Calculated properties

SOGGA gives FePd2Ni5 (I4/mmm) a total magnetic moment per atom of 0.80 μ_B/atom.

LDA gives CO2 (P42/mnm) a volume per atom of 12.3 Å³ per atom. When CO2 (Pa-3) is measured, the volume is 14.82 Å³/atom (150 K, diffraction).

HSE06 predicts that PbCdSTe (R3m, rhombohedral) ((0001) plane strained biaxially by -1.5%) has a calculated lowest direct band-gap energy E_dir of 1.127 eV, a strain energy of 3.354 meV/atom and a mean in-plane stress σ∥ (positive = tensile) of -1.389 GPa.

r2SCAN predicts that ordered Co3NiSi0.5Ge1.5 (P3m1, trigonal) (remark: doubtful: it includes the strain energy of another functional's geometry) has a ΔHf of -0.09 eV/atom.

LDA gives CoFCl (P21/m, monoclinic) (90° magnetic spiral) a total magnetic moment per atom of 0.00 μ_B/atom.

HSE06 gives NbCo3NiAg (R3m) (at 6 GPa) a density of electronic states g(E) within roughly 0.2 eV on either side of the Fermi level of 0.553 states/eV per atom, a spin polarization near the Fermi level of -54.29 % and a maximum atom-resolved spin moment of 1.986 μ_B.

r2SCAN predicts that CsICl6 (R-3, rhombohedral) has a volume per atom of 31.4 Å³ per atom.

PET-OMat-S (machine-learned potential) predicts that Ir3Rh2 (I4/mmm) has a volume per atom of 14.3 Å³ per atom.

BEEF-vdW gives CuZn4O5 (Immm, orthorhombic) a total magnetic moment per atom of 0.10 μ_B/atom.

r2SCAN predicts that Nb3Ta2W3 (Immm, orthorhombic) has a volume per atom of 17.1 Å³ per atom.

HSE06 gives Ag2ZnSiS4 (Pc, monoclinic) (+3% [010] uniaxial strain) a CBM effective mass of 0.23 m_0.

OFR2 gives Ti3Ru2Fe (P4/mmm, tetragonal) (at a pressure of 12 GPa) a density of electronic states g(E) within roughly 0.2 eV on either side of the Fermi level of 0.270 states/eV per atom.